Simulation summary

Crystal, Space group, Case, experimental value, Method, Cell volume per atom [Å³/atom]
RbAg2F3, Immm, -, -, PBEsol, 17.0
ReNbSSe3, "P3m1, trigonal", -, -, rVV10, 21.1
IrFeSi2, "P4/mmm, tetragonal", -, -, mBEEF, 11.6
LiAgGa2Te4, I-4, +1.2% uniaxial strain along [110], -, r²SCAN+D4, 30.0
GaIr2Hf, "I4/mmm, tetragonal", -, -, vdW-DF-cx, 15.6
Sn2Cd3SeTe4, "I4mm, tetragonal", -, -, PET-OMAD-S (machine-learned potential), 27.7
zincite (ZnO), -, -, "volume 11.90 Å³/atom (298 K, diffraction)", HSE06, 11.9
Sn2GeSi, "R3m, rhombohedral", -, -, LDA, 26.6
Zn3IrLa4, "P4/mmm, tetragonal", -, -, HSE06, 25.7
Pd3AuW2, "Pmm2, orthorhombic", uniaxial strain ε = +2.4% along [001], -, PBEsol, 15.1
ZnTe, "P6_422, hexagonal", -1.2% (11-20) biaxial strain, unstrained ZnTe (F-43m): volume 28.22 Å³/atom (diffraction), PBEsol, 24.8
Ge6SiC, "R3m, rhombohedral", -, -, HISS, 19.3